Simulation summary

B1 NaBr | RPBE (remark: of the electrons alone, at long wavelengths) | refractive index 1.64 | birefringence 0.000 [lab value: refractive index 1.6412 (B1, at 589 nm)]
monoclinic CuO | RPBE | volume 11.6 Å³/atom [lab value: volume 10.11 Å³/atom (diffraction)]